Computed values

At the HSE06 level, rock-salt NaF in Fm-3m shows a computed direct gap E_g^dir of 8.63 eV. In the lab, NaF (Fm-3m) shows an optical gap of 10.71 eV.

At the HSE06 level, Li2BeGeSe4 in I-4 shows a computed direct gap E_g^dir of 3.26 eV and a computed band gap with SOC of 2.76 eV.

At the HSE06 level, AlBe₃N₃ in P6₃/mmc shows a computed direct gap E_g^dir of 6.87 eV.

At the HSE06 level, B8 magnesium telluride shows a computed direct gap E_g^dir of 2.75 eV, a computed band gap with SOC of 1.24 eV, a ρ of 4.83 g/cm3 and a decomposition energy (negative if stable) of 51 meV per atom. Measurements on MgTe (F-43m) find a band gap of 3.6 eV. Measurements on MgTe (phase not stated) find a band gap of 3.6 eV. Measurements on MgTe (wurtzite, P63mc) find a density of 3.85 g/cm³.

According to HSE06, Fe₂Ni₁₃O₁₆ in C2/m has a computed direct gap E_g^dir of 2.93 eV, a ρ of 6.48 g/cm3 and a decomposition energy (negative if stable) of 38 meV per atom.

At the r2SCAN+rVV10 level, CdZnBeSe3 in C2221 shows a computed direct gap E_g^dir of 2.17 eV.

At the HSE06 level, STeTh in P4/nmm shows a computed direct gap E_g^dir of 0.86 eV and a computed band gap with SOC of 0.50 eV.

At the r2SCAN level, La₂O₂(CN₂) (lanthanum dioxymonocyanamide) in Cmce shows a computed direct gap E_g^dir of 3.95 eV.